Simulation summary

Compound	Space group	Case	expt.	Method	Remark	Average volume per atom [A^3/atom]
Hf4MoSi3C8	P3m1	-	-	DFT (r2SCAN)	-	13.4
Li14Mn2O9	P-3	-	-	MACE-MPA-0+D3(BJ) (machine-learned potential)	-	9.4
TiWMo2Co12	P-6m2	-	-	EAM (force field)	-	12.3
Sr3FeRuO8	R3m	-	-	PET-OMat-S (machine-learned potential)	-	15.1
ZrPoTe	P63mc	-	-	r2SCAN+D3(BJ)	-	32.4
Ga5H9	I4mm	at 2 GPa	-	r2SCAN+D4	-	13.5
Ag2HgSiS2Se2	Fmm2	-	-	DFT (LDA)	-	22.6
Nb3PbO6	P6322	-	-	MACE-MPA-0 (machine-learned potential)	-	14.6
Li2ZnBr2I2	P1	-1% [010] uniaxial strain	-	hybrid DFT (HSE06)	-	31.8
Cu2ZnZrS4	Pmn21	-	-	hybrid DFT (HSE06)	-	20.3
Mn3Co2PtNi2	Fmm2	-1.2% (001) biaxial strain	-	DFT (PBEsol)	doubtful	11.3
MgCd2Zn3Te6	P3m1	-	-	hybrid DFT (HSE06)	-	31.8
Ba2GeSe4	P21/m	-	volume = 30.72 Å³/atom (diffraction)	DFT (PBEsol)	-	30.0
SnGe5	P21/m	+0.5% (001) biaxial strain	-	DFT (r2SCAN)	-	25.0
Gd2O3	P63/mmc	-	Gd2O3 (Ia-3): volume = 15.70 Å³/atom (diffraction)	hybrid DFT (HSE06)	-	16.0
BSF	Amm2	-	-	SevenNet-l3i5+D3(BJ) (machine-learned potential)	-	18.7
Ti4AgAl5	P4/mmm	-	-	PET-MAD-S 1.6 (machine-learned potential)	-	16.1
UAu2	Cmmm	+2% biaxial strain in the (001) plane	unstrained UAu2 (P-3m1): volume = 20.30 Å³/atom (diffraction)	DFT (PBEsol)	-	19.9
InAlO3	R3c	-0.5% (0001) biaxial strain	-	DFT (PBEsol)	-	10.1
Nb4Te5S3	Cm	-	-	r2SCAN+rVV10	-	24.7
Na2MnSnO4	P2/m	↑↓↑↓ spin stacking of (001) planes	-	DFT (r2SCAN)	-	11.8
MgScAu4Zn2	R-3m	50% unlike-species pairs, R-3m ordering	-	DFT (PBEsol)	-	16.7
TaW3SSe7	P3m1	-	-	r2SCAN+D3(BJ)	-	20.6
Ni5GaP	P4/mmm	-0.8% (100) biaxial strain	-	DFT (LDA)	-	10.8
C12H12Sb2S2	P-1	pressure: 3 GPa	-	r2SCAN+D3(BJ)	-	10.7
Na5CuO2Te	P4/mmm	-	-	DFT (PBEsol)	-	20.5
TaNbNi2Si2	Pmn21	pressure: 8 GPa	-	DFT (r2SCAN)	-	12.9
SiH3Cl	Cmc21	-	-	r2SCAN+D3(BJ)	-	15.8
Fe2PtPdNi4	Pmm2	-	-	DFT (r2SCAN)	-	12.2
Ni2Mo3O8	P63mc	-	-	DFT (PBEsol)	doubtful: a label or description may not fit the structure that was computed	11.0
C4H2N4S4	C2/c	pressure: 6 GPa	C4H2N4S4 (C2/c) at ambient pressure: volume = 15.05 Å³/atom (291 K, diffraction)	r2SCAN+D3(BJ)	-	11.5
V2WMn2	R-3m	-	-	DFT (PBEsol)	-	12.4